DFT results

We ran rev-vdW-DF2 on PbS [P6₃/mmc, #194] (wurtzite starting geometry) and found that its calculated band gap is 1.39 eV. When PbS (Fm-3m) is measured, the band gap is 0.41 eV (bulk).
We ran PW91 on CHfNZr [Cm, #8] and found that its calculated band gap is 0.00 eV.
We ran GGA-PBEsol on AlZr₂ [I4/mcm, #140] ((001) in-plane biaxial strain of +1.6%) and found that its calculated band gap is 0.00 eV. When unstrained AlZr2 (phase not stated) is measured, the band gap is 0 eV (metallic, no gap).
When GeSi₅ [I-4m2, #119] (4 GPa) is calculated with GW (G₀W₀@PBE), the calculated band gap is 0.96 eV.
When rutile-type O₂W is calculated with r²SCAN, the calculated band gap is 0.00 eV.
We ran PW91 on tetragonal BaO₃Ti [P4mm, #99] and found that its calculated band gap is 1.78 eV. Measurements on BaO3Ti (P4mm) find a band gap of 3.2 eV (tetragonal).
When CdF₈Mg₃ [Amm2, #38] is calculated with r2SCAN0, the calculated band gap is 8.30 eV.
We ran r²SCAN on Al₂HfNi [I4/mmm, #139] (4.5 GPa) and found that its calculated band gap is 0.00 eV.
When NbO₅Ta [I4mm, #107] is calculated with r²SCAN, the calculated band gap is 1.73 eV.
When Cs₂CuNaO₂ [C2/m, #12] is calculated with HSE, the calculated band gap is 2.44 eV.
When a 2D slab of GeSe₆Sn₂ (biaxially strained in plane by +1.5%) is calculated with GGA-PBE, the calculated band gap is 0.57 eV.
When orthorhombic Br₃CsPb ((001) in-plane biaxial strain of +2.4%) is calculated with PBE0, the calculated band gap is 4.31 eV.
We ran HSEsol on vacancy-ordered double perovskite Cl₆Cs₂Sn and found that its calculated band gap is 3.99 eV. In experiments on it, the optical gap is 3.97 eV (cubic vacancy-ordered double perovskite, powder, UV-visible reflectance/absorption).
We ran DFT-LDA on a sheet of VNbSe4 and found that its calculated band gap is 0.00 eV.
When K2SnGeCl6 [Pm] is calculated with r²SCAN, the calculated band gap is 3.42 eV.
We ran HSE06@PBE on HfZrGe2O8 [I-4] (+2% biaxial strain in the (001) plane) and found that its calculated band gap is 5.57 eV.
When TaHfC2 [P-6m2] is calculated with LAK, the calculated band gap is 0.00 eV.
We ran r2SCAN+D3(BJ) on BeHg₄SeTe₄ [R3m, #160] and found that its calculated band gap is 0.00 eV.
When PS₄Sb [P3m1, #156] is calculated with DFT-LDA, the calculated band gap is 0.00 eV.
We ran PBE+SOC on zinc-blende GeSi [F-43m, #216] and found that its calculated band gap is 0.55 eV. Measurements on Si0.5Ge0.5 (alloy, amorphous) find an optical gap of 1.43 eV (film, hydrogenated a-Si,Ge:H, about 50 at.% Ge, magnetron sputtered, Tauc plot).
We ran r²SCAN on CCrNW [I-4m2, #119] and found that its calculated band gap is 0.00 eV.
When 3C-CSi (+2.4% strain along [001], no Poisson relaxation) is calculated with HSE06@PBE, the calculated band gap is 2.13 eV. In experiments on unstrained CSi (3C, F-43m), the band gap is 2.23 eV (300 K).
When gamma-GaSe [R3m] (+3% biaxial strain in the (0001) plane) is calculated with HSEsol, the calculated band gap is 0.77 eV. Experimentally, unstrained GaSe (R3m) has a band gap of 2.1 eV (Photoluminescence).
We ran PW91 on O₈SiSn₃ [Cmmm, #65] (+2% strain applied along the [001] axis) and found that its calculated band gap is 0.28 eV.
We ran GGA-PBEsol on Cl₇Ga₄ [R-3m, #166] (4 GPa) and found that its calculated band gap is 2.62 eV.
When CdMg₆Se₈Zn [Cmmm, #65] is calculated with revPBE+D3, the calculated band gap is 0.59 eV.
We ran GGA-PBE on PdTe₂ [P-3m1, #164] ((0001) in-plane biaxial strain of +1.6%) and found that its calculated band gap is 0.00 eV. Experimentally, unstrained PdTe2 (C6, P-3m1) has a band gap of 0 eV (a metal, no gap).
We ran B3LYP on F₆K₂MgNi [Fm-3m, #225] (5 GPa) and found that its calculated band gap is 6.09 eV.
We ran GGA-PBEsol on NiPtW [Imm2, #44] and found that its calculated band gap is 0.00 eV.
We ran GGA-PBEsol on CdIn₂O₆Sn [P-6m2, #187] (lattice parameters set to ZnIn₂SnO₆ values) and found that its calculated band gap is 0.00 eV.
We ran r²SCAN on ilmenite NaO₃Sb [R-3, #148] and found that its calculated band gap is 3.43 eV. As measured, it has a band gap of 3.6 eV (ilmenite).
We ran rSCAN on AgCrO2 [P2/m] and found that its calculated band gap is 1.57 eV. In experiments on AgCrO2 (R-3m), the band gap is 1.68 eV.